Computed values

tetragonal InKSe₂ in I4̄2d, #122 / MACE-MPA-0 (machine-learned potential) / volume 34.3 Å³ per atom [observed: InKSe2 (C2/c): volume = 31.17 Å³/atom (diffraction)]
orthorhombic osmium diboride in Pmmn, #59, under 8 GPa / WC / density of states within about 0.2 eV of the Fermi level 0.207 states/eV per atom
K5PS4Cl2 in Amm2 / PBE0@PBE / calculated band gap 4.67 eV
NaSbP2 in Fd-3m / DFT (PBEsol) (remark: doubtful) / lowest optical phonon at the zone centre (negative if imaginary) -143.4 cm⁻¹
tin(II) sulfide, nanosheet, εxx = +3.2%, other strain components zero, x ∥ shortest lattice vector / DFT-LDA / lowest optical phonon at the zone centre (negative if imaginary) 47.21 cm⁻¹
trigonal ReSe₂Te₂W in P3m1, #156 / vdW-DF2 / density of states within about 0.2 eV of the Fermi level 0.637 states/eV per atom
rock-salt TiC in Fm-3m, at 8 GPa / DFT (PBEsol) / density of states within about 0.2 eV of the Fermi level 0.150 states/eV per atom
hexagonal ordered Ta₀.₂₅Nb₀.₇₅N in P6̄m2, #187, uniaxially strained by +1.5% along [0001] / LAK (remark: doubtful) / density of states within about 0.2 eV of the Fermi level 0.038 states/eV per atom
orthorhombic AuCu₃Sn₄ in Pmma, #51 / DFT-LDA (remark: doubtful: it includes the strain energy of another functional's geometry) / energy of formation -0.08 eV per atom
triclinic As₃Ga₇PSb₃ in P1, #1 / DFT (PBE) / lattice constant a 7.228 Å / lattice constant b 7.234 Å / lattice constant c 7.238 Å / density 5.108 g/cm³ / mean distance to the nearest neighbour 2.500 Å
fluorite-type CoSi2 in Fm-3m / SCAN / density of states within about 0.2 eV of the Fermi level 0.320 states/eV per atom / mean Fermi velocity 7.984 10⁵ m/s
tetragonal ordered W₀.₅Mo₁.₅N in P4̄m2, #115, P4̄m2 configuration, 33% heteroatomic pairs / DFT (PBE) (remark: doubtful: it includes the strain energy of another functional's geometry) / energy relative to the Pmm2 order 0.465 meV/atom
cubic vanadium dioxide in Fd3̄m, #227 / revTPSS / density of states within about 0.4 eV of the Fermi level 0.661 states/eV per atom / spin polarisation near the Fermi level 65.56 % / largest spin moment on one atom 0.848 μB
monoclinic niobium dioxide in C2/m, #12, uniaxially strained by -1.5% along [001] / DFT (PBE) (remark: doubtful: the average over energy may be far from the value at the Fermi level itself, and can even change the other way) / density of states within about 0.4 eV of the Fermi level 0.314 states/eV per atom
tetragonal O₆PbSn₂Sr in I4̄2m, #121, uniaxially strained by +1% along [001] / DFT (PBE) / energy relative to the unstrained cell 0.733 meV/atom / uniaxial stress, positive in tension 1.824 GPa
orthorhombic Ag₂AuSn₃ in Cmmm, #65 / DFT-LDA / energy of formation 0.04 eV per atom